| formula | symmetry | method | remark | result | experiment |
|---|---|---|---|---|---|
| NbIO6 | P312, no. 149 | r2SCAN+rVV10 | - | magnetic moment 0.00 Bohr magnetons per atom | - |
| Cr2Te2BrCl | Pmm2 | r2SCAN+rVV10 | - | V/N 25.4 A^3/atom | - |
| niobium-doped WS2 containing 20 mol% MoS2, with a dopant concentration of 10^20.6 cm⁻³, grown at 1000 °C and anion share 0.3 | - | r2SCAN | an upper limit | decimal logarithm of the compensation charge density in cm⁻³ 12 | - |
| CaAcAgSi2 | Cmcm, no. 63 | r²SCAN | - | crystallographic density Dx 5.78 g/cm3; decomposition energy ΔEd (compound minus competing phases) 39 meV per atom; atomisation energy per atom 4.12 eV atom⁻¹; electronic DOS g(EF) 0.40 per eV per atom | - |
| Zn5TeSe4 | R3m, no. 160 | r2SCAN+rVV10 | - | crystallographic density Dx 5.44 g/cm3; decomposition energy ΔEd (compound minus competing phases) 19 meV per atom; atomisation energy per atom 2.92 eV atom⁻¹ | - |
| Pt5TlP | P4/mmm | r²SCAN | - | formation energy per atom -0.29 eV atom⁻¹ | - |
| SrMo2O5(SeO3)2 | P-1, no. 2 | r2SCAN+rVV10 | - | V/N 14.5 A^3/atom | volume = 14.75 Å³/atom (200 K, diffraction) |
| RbSiHSe | P21/m | r2SCAN+rVV10 | - | V/N 24.8 A^3/atom | - |
| ZnAl | R-3m, no. 166 | r²SCAN | - | formation energy per atom 0.03 eV atom⁻¹ | - |
| RhIrO3(102) surface | P2_1/c, no. 14 | r²SCAN | - | E_surf 1.65 J m-2 | - |
| Gd3SnC | Pm-3m, no. 221 | r²SCAN | - | formation energy per atom -0.69 eV atom⁻¹ | - |
| LaAl2 | P4/nmm, no. 129 | a learned potential, which relaxed it where DFT didn't | - | relaxed volume (MLIP only) 23.97 A^3/atom; E_form (relaxed and evaluated with an ML potential) -0.441 eV atom⁻¹; ΔE_hull from MLFF-only structural relaxation 97 meV per atom | - |